[r2SCAN+D3] α-SnS: volume = 25 Å³ per atom; vs lab value: volume 24.54 Å³/atom (diffraction)
[r2SCANh] CoSb3 skutterudite: volume = 23 Å³ per atom; vs lab value: volume 23.69 Å³/atom (diffraction)